Task: estimate the DFT-PBEsol result for GeSi3 (space group R3m) (-3% biaxial strain in the (0001) plane).
Answer: energy relative to the unstrained cell 25.13 meV/atom and mean in-plane stress, positive in tension -6.643 GPa

Task: estimate the DFT-HSE06 result for orthorhombic Pt3CaO6 (space group Cmmm).
Answer: theoretical smallest direct gap 1.142 eV

Q: What does PET-OMat-S (machine-learned potential) give for tetragonal ZrCrCN (space group P4/mmm) (remark: not the ground state)?
A: The elastic constant C44 is 118.3 GPa, the Poisson's ratio (Hill average) is 0.241, the longitudinal speed of sound in a polycrystal is 7.867 km/s, the transverse speed of sound in a polycrystal is 4.596 km/s and the elastic Debye temperature is 678.5 K.

Q: What does Stillinger-Weber (force field) give for Hg5SeTe4 (space group R3m) (remark: without LO-TO splitting)?
A: The highest zone-center phonon is 201 cm-1.

Task: estimate the DFT-PBEsol result for tetragonal WCeSr2S6 (space group P4/mmm) (remark: doubtful).
Answer: magnetic moment 0.05 μB/atom

Q: What does DFT-HSE06 give for a nanosheet of MoSe2 (molybdenum diselenide)?
A: The theoretical smallest direct gap is 2.059 eV.

Q: What does PBE0 give for tetragonal Al3GaP2Sb2 (space group P-4m2)?
A: The theoretical band gap is 2.20 eV.

In experiments on SrS (Fm-3m), the density is 3.7 g/cm³ (cubic, 288 K) and a = 6.024 Å (rock-salt (B1)).
Task: estimate the DFT-PBE result for rock-salt strontium sulphide.
Answer: density 3.569 g/cm³, mean distance to the nearest neighbour 3.031 Å, lattice constant a 6.062 Å and mean distance from the Sr site to its 6 nearest neighbours 3.031 Å

Experiment gives BaZnOS (Cmcm) a volume of 19.47 Å³/atom (240 K, diffraction).
Q: What does DFT-PBEsol give for orthorhombic BaZnOS (barium zinc oxysulfide) (space group Cmcm)?
A: The volume is 18.9 Å³/atom.

Experimentally, unstrained SiC (8H, P63mc) has a = 3.078, c = 20.108 Å. Experimentally, unstrained SiC (phase not stated, 6-layer polytype) has a density of 3.22 g/cm³ (ceramic, hot-pressed armor grade SiC-N, mixed 6H, 15R, 3C polytypes).
Q: What does DFT-PBEsol give for 8H-silicon carbide (+3% biaxial strain parallel to (10-10))?
A: The lattice constant c is 20.75 Å, the density is 3.061 g/cm³, the mean distance to the nearest neighbour is 1.896 Å, the shortest distance from Si to its first shell of neighbours is 1.896 Å, the longest distance from Si to its first shell of neighbours is 1.944 Å and the strain normal to the (10-10) plane is -0.955 %.

Task: estimate the DFT (LDA) result for tetragonal BiNaRb2Cl6 (space group P4/mmm) (+1% biaxial strain parallel to (001)).
Answer: energy relative to the unstrained cell 1.381 meV/atom and mean in-plane stress, positive in tension 0.712 GPa

Task: estimate the DFT-PBE result for orthorhombic Ni3CoSi8 (space group Cmmm) (uniaxial strain ε = -1% along [001]).
Answer: volume 13.1 Å³/atom

Q: What does PBE0 give for trigonal MoSSe (space group P-3m1) (uniaxial strain ε = +3% along [0001])?
A: The theoretical smallest direct gap is 2.934 eV.

Q: What does DFT-PBEsol give for tetragonal GeBiAsTe4 (space group I-4m2) (remark: doubtful)?
A: The density of states within about 0.2 eV of the Fermi level is 0.321 states/eV per atom.

In experiments on Sb2O3 (Fd-3m), the volume is 17.17 Å³/atom (diffraction).
Task: estimate the DFT-r2SCAN result for trigonal Sb2O3 (antimony(III) oxide) (space group P-3m1).
Answer: volume 14.0 Å³/atom

Task: estimate the DFT-r2SCAN result for tetragonal ZrHfN2 (space group P4/mmm).
Answer: volume 11.8 Å³/atom

Task: estimate the DFT-PBE result for Hg4SSe3 (space group Cm).
Answer: density 7.441 g/cm³, mean distance to the nearest neighbour 2.661 Å, lattice constant a 16.23 Å, lattice constant b 4.388 Å, lattice constant c 7.594 Å and β of the conventional cell 117.9 °

Task: estimate the DFT (LDA) result for TiTaN2 (space group P-6m2).
Answer: lattice constant a 2.920 Å, lattice constant c 5.278 Å, density 10.94 g/cm³, mean distance to the nearest neighbour 2.134 Å, shortest distance from Ta to its first shell of neighbours 2.154 Å and longest distance from Ta to its first shell of neighbours 2.154 Å

Task: estimate the DFT-PBE result for tetragonal Al2GaScN4 (space group P-42m) (P = 10 GPa).
Answer: volume 11.4 Å³/atom

Experimentally, ZnO (P63mc) has a shear modulus of 45.5 GPa (single crystal, 298 K), a Young's modulus of 123.5 GPa (ceramic, pore-free), a C11 of 209.7 GPa (single crystal, 300 K), a C12 of 121.1 GPa (zincite, single crystal, 298 K), a C13 of 105.1 GPa (single crystal) and a C33 of 210.9 GPa (zincite, single crystal, 298 K).
Q: What does PET-MAD-S 1.6 (machine-learned potential) give for wurtzite ZnO (space group P63mc)?
A: The shear modulus (Hill average) is 41.11 GPa, the Young's modulus (Hill average) is 112.9 GPa, the elastic constant C11 is 206.8 GPa, the elastic constant C12 is 129.0 GPa, the elastic constant C13 is 111.0 GPa and the elastic constant C33 is 219.3 GPa.

Q: What does PET-OMat-S (machine-learned potential) give for rhombohedral Fe3Mn (space group R-3m) (+1% biaxial strain parallel to (11-20))?
A: The energy relative to the unstrained cell is 2.281 meV/atom and the mean in-plane stress, positive in tension is 3.110 GPa.

Task: estimate the DFT-PBE result for tetragonal Cr3P (space group I-4) (+1.5% biaxial strain parallel to (001)) (remark: doubtful).
Answer: energy relative to the unstrained cell 6.845 meV/atom and mean in-plane stress, positive in tension 6.018 GPa

Q: What does DFT (LDA) give for orthorhombic CuCoSi2 (space group Pmn21)?
A: The density of states within about 0.2 eV of the Fermi level is 0.356 states/eV per atom.

Task: estimate the DFT-PBE result for hexagonal ZrSiC2 (space group P63mc).
Answer: density 4.429 g/cm³, mean distance to the nearest neighbour 1.983 Å, lattice constant a 3.313 Å and mean distance from the Zr site to its 4 nearest neighbours 2.158 Å